Computed values

PET-OMAD-S (machine-learned potential) run on iridium, under 4 GPa pressure finished: vL (polycrystal) = 5.788 km/s, polycrystalline shear wave velocity = 3.429 km/s, θD from the mean sound velocity = 470.4 K; vs expt.: Ir (Fm-3m) at ambient pressure: longitudinal speed of sound = 5.32 km/s (polycrystal), Debye temperature = 420 K (low-temperature value); Ir (fcc, Fm-3m) at ambient pressure: transverse speed of sound = 3050 m/s
PET-OMAD-S (machine-learned potential) run on table salt, under 2 GPa pressure finished: vL (polycrystal) = 5.039 km/s, polycrystalline shear wave velocity = 2.786 km/s, θD from the mean sound velocity = 337.0 K; vs expt.: NaCl (Fm-3m) at ambient pressure: longitudinal speed of sound = 4.53 km/s (298 K), transverse speed of sound = 2.7 km/s (298 K), Debye temperature = 281 K (representative value)